B3PW91 run on Zn₂Pb₃Te₅ [I4̄m2, No. 119], on the lattice of Zn2Hg3Te5 (remark: doubtful) finished: calculated band gap E_g = 0.9 eV
GGA-PBEsol run on AlZr₂Au₃ [P4/mmm, No. 123], on the lattice of MgZr2Au3 finished: basal-plane ρ_e-ph at 300 K = 18.82 μΩ·cm, 300 K lattice-scattering resistivity along c = 28.29 μΩ·cm, electron-phonon coupling constant λ = 0.665, electronic mean free path ℓ at 300 K = 4.800 nm
LDA run on Ti₃Ru [Pm3̄n, No. 223] finished: volume = 15 Å3/atom
GGA-PBEsol run on ScCo₃B [Pm3̄m, No. 221] finished: bulk modulus K = 204 GPa
r²SCAN run on LiTiPtIn [F4̄3m, No. 216] finished: density ρ = 9.553 g/cm³, avg. NN distance r_NN = 2.741 Å, a = 6.330 Å, average of the 8 shortest interatomic distances from the In site = 2.741 Å
GGA-PBEsol run on SrCaSn₄Se₆ [C2/m, No. 12] finished: longitudinal sound speed in the polycrystalline material = 3.995 km s⁻¹, polycrystalline transverse sound velocity = 2.220 km s⁻¹, Debye characteristic temperature from elastic data = 245.3 K
HSE run on CaYPd₄In₂ [P6̄m2, No. 187] finished: calculated band gap E_g = 0.0 eV
RPA@r²SCAN run on Mn₆N [P3̄1m, No. 162] finished: E_f = -0.1 eV per atom
r²SCAN run on ZrMo₂AlN₄ [P3m1, No. 156] finished: volume = 12 Å3/atom
GGA-PBEsol run on Al7AsSb6 [R3m] finished: minimum optical phonon frequency ω_min at the Γ point (imaginary modes negative) = 29.73 cm⁻¹, directionally averaged lattice thermal conductivity κ_L at 300 K = 25.16 W/(m·K), phonon thermal conductivity κ_ph in the plane normal to c at 300 K = 26.84 W/(m·K), lattice thermal conductivity κ_L along c at 300 K = 21.80 W/(m·K), Tr(κ_L)/3 at 300 K with zero isotopic mass variance = 25.55 W/(m·K)
GGA-PBEsol run on 10H-SiC [P3m1, No. 156], at 4 GPa finished: static dielectric constant = 11 [experiment: SiC (phase not stated) at ambient pressure: static permittivity 9.72 (300 K)]
vdW-DF-cx run on LiAgIn₂Se₃Te [P1, No. 1] finished: m_h* (harmonic average over directions) = 0.268 m₀
PBEsol+SOC run on hexagonal FeGe [P6/mmm, No. 191], -3.6% uniaxial strain along [1-100], other dimensions held finished: DOS within ~0.2 eV of E_F = 0.771 states/eV per atom, maximum local spin moment = 1.569 Bohr magnetons, maximum magnitude of the site-projected orbital moment = 0.046 Bohr magnetons [experiment: unstrained FeGe (P6/mmm): ordered moment 1.6 μB (single crystal, for Fe, 4.2 K, single-crystal neutron diffraction)]
GGA-PBEsol run on CdHg₂ZnS₄ [Cm, No. 8], -1% uniaxial strain along [100] finished: energy relative to the unstrained structure = 0.532 meV atom⁻¹, uniaxial stress (tension positive) = -0.724 GPa
SevenNet-l3i5 (machine-learned potential) run on OsPt₄ [I4/m, No. 87] finished: minimum optical phonon frequency ω_min at the Γ point (imaginary modes negative) = 84.21 cm⁻¹
r²SCAN+rVV10 run on Zr₂CrN [R3̄m, No. 166] finished: DOS within ~0.2 eV of E_F = 0.594 states/eV per atom, average electron speed at the Fermi level = 3.576 10⁵ m/s, spin polarization around the Fermi energy = 15.74 %, maximum local spin moment = 3.976 Bohr magnetons
MS1 run on Rb2TlRhF6 [Fm-3m] finished: calculated minimum direct energy gap = 2.890 eV
HSE run on Ag₂ZnZrTe₄ [I4̄, No. 82] finished: calculated minimum direct energy gap = 1.841 eV, m_h* (harmonic average over directions) = 0.524 m₀
GGA-PBEsol run on AlB₃N₄ [P4̄m2, No. 115] finished: volume = 7 Å3/atom
r²SCAN run on CsAuZnSe₂ [Cmme, No. 67], +3.38% shear strain between [001] and [100] finished: energy relative to the unstrained structure = 1.427 meV atom⁻¹, shearing stress (τ) = 0.462 GPa
HSE run on NbCoPd [Imm2] (remark: doubtful) finished: minimum optical phonon frequency ω_min at the Γ point (imaginary modes negative) = 155.9 cm⁻¹
HSE run on Na₂LiSb [F4̄3m, No. 216] finished: calculated band gap E_g = 1.2 eV
HSE run on Zr₃MoRh₂ [P4/mmm, No. 123] (remark: doubtful: it includes the strain energy of another functional's geometry) finished: E_f = -0.7 eV per atom
r²SCAN run on In₆As₅N [P31m, No. 157], +0.5% biaxial strain in the (10-10) plane finished: lattice parameter c = 6.880 Å, density ρ = 5.742 g/cm³, avg. NN distance r_NN = 2.446 Å, shortest As–neighbor distance in the first coordination shell = 2.603 Å, longest As bond length in the first coordination shell = 2.703 Å, relative change in the (101̄0) interplanar spacing = -0.424 %
r²SCAN run on beta-BeO, +0.5% uniaxial strain along [001] finished: average transverse strain = -0.114 %
rSCAN run on InAlN₂ [P3m1, No. 156] finished: m_h* (harmonic average over directions) = 0.503 m₀
PET-OMAD-S+D3(BJ) (machine-learned potential) run on ScAs₃S₆ [R3m, No. 160] finished: E_f = -0.7 eV per atom
PET-OMat-S (machine-learned potential) run on TaNbSiC3 [P3m1] finished: minimum optical phonon frequency ω_min at the Γ point (imaginary modes negative) = 64.06 cm⁻¹
PET-MAD-S 1.6 (machine-learned potential) run on YGe₂TaO₈ [I4̄, No. 82] finished: elastic stiffness coefficient c44 = 69.03 GPa, Poisson's ratio from the Hill-averaged bulk and shear moduli = 0.314, longitudinal sound speed in the polycrystalline material = 6.841 km s⁻¹, polycrystalline transverse sound velocity = 3.561 km s⁻¹, Debye characteristic temperature from elastic data = 540.6 K
GGA-PBEsol run on Hf₃In [Pm3̄n, No. 223] finished: volume = 21 Å3/atom
HSE run on Ba₂Cd [C2/m, No. 12] finished: volume = 48 Å3/atom [experiment: Ba2Cd (I4/mmm): volume 46.23 Å³/atom (diffraction)]
GGA-PBEsol run on MgYSn₂ [I4/mmm, No. 139] finished: intrinsic resistivity at 300 K = 19 μΩ·cm